Task: estimate the GFN1-xTB (tight binding) result for AgCuBr2 (No. 160) (-2% [0001] uniaxial strain).
Answer: strain energy per atom 1.258 meV per atom and stress along the uniaxial loading direction (positive for tension) -0.695 GPa

Q: What does DFT (r2SCAN) give for Hg3S2Se (No. 146)?
A: The cell volume per atom is 27.3 Å³/atom.

Q: What does MACE-MPA-0 (machine-learned potential) give for WTa2HfC4 (No. 160) (under biaxial strain of -2% in the (0001) plane)?
A: The cell volume per atom is 11.0 Å³/atom.

Measurements on HfO2 (Fm-3m) find a volume of 11.15 Å³/atom (diffraction).
Task: estimate the revPBE result for cubic HfO2 (Fm-3m).
Answer: cell volume per atom 11.1 Å³/atom

Q: What does PET-OMAD-S (machine-learned potential) give for AlSc2Y2N5 (No. 12)?
A: The cell volume per atom is 12.0 Å³/atom.

Q: What does PET-MAD-S 1.6 (machine-learned potential) give for RuHf4N5 (No. 139)?
A: The cell volume per atom is 11.4 Å³/atom.

Q: What does DFT (PBE) give for ZrBrCl (No. 129)?
A: The D_calc is 4.946 g/cm^3, the mean nearest-neighbor separation is 2.794 Å, the lattice parameter along the a axis is 4.641 Å, the unit cell dimension c is 6.441 Å and the Zr-site bond length averaged over the 8 nearest neighbours is 2.828 Å.

Task: estimate the DFT (PBE) result for K2Zn3P2Cl2 (Ima2).
Answer: D_calc 2.679 g/cm^3, mean nearest-neighbor separation 2.518 Å, lattice parameter along the a axis 14.04 Å, cell parameter along the b axis 10.81 Å, unit cell dimension c 6.653 Å and average first-shell bond length around the Cl site 2.436 Å